Cs<sub>2</sub>SbF<sub>6</sub> (No. 225)
functional: mBEEF
average volume per atom: 22.8 Å^3/atom

C<sub>18</sub>H<sub>10</sub>Cl<sub>2</sub>O<sub>2</sub>S<sub>2</sub> (No. 2), pressurized to 1.5 GPa
functional: rVV10
average volume per atom: 10.2 Å^3/atom
lab value: C18H10Cl2O2S2 (P-1) at ambient pressure: volume = 11.20 Å³/atom (130 K, diffraction)

IrTe6Br3 (R-3c), -0.75% uniaxial strain along [0001]
functional: r²SCAN+rVV10
average volume per atom: 31.0 Å^3/atom

Ce<sub>2</sub>O<sub>3</sub> (No. 164), -4.5% biaxial strain parallel to (11-20)
functional: SevenNet-l3i5 (machine-learned potential)
average volume per atom: 14.8 Å^3/atom
lab value: unstrained Ce2O3 (P321): volume = 15.80 Å³/atom (diffraction)

Zr<sub>3</sub>GeO<sub>8</sub> (No. 121), pressurized to 4.5 GPa
functional: r²SCAN
average volume per atom: 10.8 Å^3/atom
lab value: Zr3GeO8 (I-42m) at ambient pressure: volume = 10.91 Å³/atom (diffraction)

Si<sub>7</sub>Ge<sub>2</sub>Sn<sub>5</sub> (No. 160)
functional: SOGGA11
average volume per atom: 25.4 Å^3/atom

BaMg5Ni2 (Immm)
functional: PBEsol
average volume per atom: 21.9 Å^3/atom

AuGeSb (No. 216), uniaxially strained by +2% along [110]
functional: PBEsol
average volume per atom: 23.0 Å^3/atom

Y<sub>2</sub>Ni<sub>3</sub>ZnGe<sub>4</sub> (No. 115)
functional: HSE06
average volume per atom: 16.2 Å^3/atom

epsilon-Cu<sub>3</sub>Sn (No. 59)
functional: PET-OMat-S (machine-learned potential)
average volume per atom: 14.5 Å^3/atom
lab value: volume = 14.05 Å³/atom (diffraction)

Mg<sub>2</sub>HgO<sub>3</sub> (No. 12)
functional: MACE-MPA-0 (machine-learned potential)
average volume per atom: 11.7 Å^3/atom

Ti3Ni2Al (P4/mmm)
functional: PET-OMat-S (machine-learned potential)
average volume per atom: 14.5 Å^3/atom

SiC (No. 156)
functional: LDA
average volume per atom: 10.4 Å^3/atom
lab value: SiC (R3m): volume = 10.33 Å³/atom (diffraction)

Ni<sub>2</sub>Fe<sub>2</sub>Co<sub>3</sub> (No. 160)
functional: MEAM (force field)
average volume per atom: 11.3 Å^3/atom

Zr<sub>4</sub>Ti<sub>2</sub>MoBi (No. 38)
functional: MACE-MPA-0 (machine-learned potential)
average volume per atom: 20.5 Å^3/atom

Ta<sub>3</sub>Mo<sub>5</sub> (No. 44)
functional: r²SCAN
average volume per atom: 16.4 Å^3/atom

Pd<sub>12</sub>AuIn<sub>3</sub> (No. 123)
functional: r²SCAN
average volume per atom: 15.9 Å^3/atom

Cu2Sc2Se2TeS (P1)
functional: r²SCAN
average volume per atom: 21.1 Å^3/atom

Sn<sub>2</sub>Si<sub>5</sub>C (No. 82), +3.6% biaxial strain parallel to (001)
functional: GFN1-xTB (tight binding)
average volume per atom: 20.7 Å^3/atom

MgNi<sub>4</sub>Ga<sub>3</sub> (No. 166)
functional: MACE-MPA-0 (machine-learned potential)
average volume per atom: 12.7 Å^3/atom

MnN (No. 139), +1% biaxial strain parallel to (100)
functional: PBEsol
average volume per atom: 8.6 Å^3/atom

C8H6N2O2Se4 (P-1), +0.8% biaxial strain in the (100) plane
functional: r²SCAN+D3(BJ)
average volume per atom: 13.2 Å^3/atom

La<sub>2</sub>PbI<sub>2</sub> (No. 166), -0.5% biaxial strain parallel to (001)
functional: HSE06+D3
average volume per atom: 40.7 Å^3/atom

AgNi2IO6 (R3)
functional: HSE06
remark: not the ground state
average volume per atom: 11.6 Å^3/atom

Nb<sub>2</sub>WMo<sub>4</sub> (No. 42)
functional: PET-OMAD-S (machine-learned potential)
average volume per atom: 15.9 Å^3/atom

Si<sub>7</sub>C (No. 6), pressurized to 10 GPa
functional: r²SCAN
average volume per atom: 16.0 Å^3/atom

GaB<sub>4</sub>N<sub>3</sub>P<sub>2</sub> (No. 160)
functional: r²SCAN
average volume per atom: 9.3 Å^3/atom

Ag<sub>9</sub>Cu<sub>3</sub>Sn<sub>4</sub> (No. 6), -3% biaxial strain parallel to (010)
functional: PBEsol
average volume per atom: 16.7 Å^3/atom

NaFeP (No. 129), pressurized to 3 GPa
functional: vdW-DF-cx
average volume per atom: 15.2 Å^3/atom

Pt<sub>2</sub>ZnGe<sub>2</sub> (No. 164)
functional: HSE06
average volume per atom: 16.8 Å^3/atom

Hf<sub>3</sub>Ge<sub>2</sub> (No. 127), pressurized to 10 GPa
functional: r²SCAN
average volume per atom: 17.6 Å^3/atom

Ti<sub>3</sub>PbO (No. 221)
functional: PBEsol
average volume per atom: 14.7 Å^3/atom